First-principles data

## tetragonal Hf2CN [P4/mmm, No. 123]
r2SCAN meta-GGA results
K0: 266 GPa

## monoclinic Zr2(AsO4)2(SO4) [Pc, No. 7]
r2SCAN+rVV10 results
K0: 33 GPa

## cubic MgHf3N4 [Pm-3m, No. 221]
r2SCAN meta-GGA results
K0: 259 GPa

## Li2CdGeO4 [Pmn21]
r2SCAN meta-GGA results
K0: 83 GPa

## orthorhombic CdGaON [Pmc21, No. 26]
r2SCAN meta-GGA results
K0: 135 GPa

## rhombohedral ScInO3 [R-3, No. 148]
r2SCAN meta-GGA results
K0: 183 GPa

## NaGaH4 [Cmcm]
r2SCAN meta-GGA results
K0: 16 GPa

## tetragonal CrSbO4 (chromium antimonate) [I41md, No. 109]
r2SCAN+U results
K0: 218 GPa

## BaNi2P3 [Cmcm]
r2SCAN meta-GGA results
K0: 61 GPa

## tetragonal Zn2GeSiP4 [I-4, No. 82]
r2SCAN+rVV10 results
K0: 91 GPa

## trigonal HfH2S [P-3m1, No. 164]
r2SCAN+rVV10 results
K0: 59 GPa

## tetragonal Tl2ZnSnTe4 [I-42m, No. 121]
r2SCAN+rVV10 results
K0: 28 GPa

## rhombohedral La4GeAsTe2 [R-3m, No. 166]
r2SCAN meta-GGA results
K0: 59 GPa

## cubic Sc3SnB [Pm-3m, No. 221]
r2SCAN meta-GGA results
K0: 88 GPa

## monoclinic Fe3Ga4 [C2/m, No. 12]
r2SCAN meta-GGA results
K0: 125 GPa

## cubic Ga7AlSb8 [F-43m, No. 216]
r2SCAN+rVV10 results
K0: 56 GPa

## rhombohedral BiNi2InO6 [R3, No. 146]
r2SCAN+U results
K0: 165 GPa

## hexagonal Mg2Mo3O8 [P63mc, No. 186]
r2SCAN+U results
K0: 179 GPa

## monoclinic Co3Ni5 [P2/m, No. 10]
r2SCAN meta-GGA results
K0: 220 GPa

## monoclinic Cd3Te2Se [Cc, No. 9]
r2SCAN+rVV10 results
K0: 46 GPa

## double perovskite La2ZnPtO6
r2SCAN+rVV10 results
K0: 171 GPa

## pyrochlore calcium pyroantimonate
r2SCAN meta-GGA results
K0: 164 GPa
measured: Ca2Sb2O7 (Imma): bulk modulus = 154.6 GPa (295 K, high-pressure X-ray diffraction to 9.23 GPa)

## yavapaiite-type BaTi(PO4)2
r2SCAN+U results
K0: 70 GPa

## trigonal Hg5Te4S [P3m1, No. 156]
r2SCAN+rVV10 results
K0: 44 GPa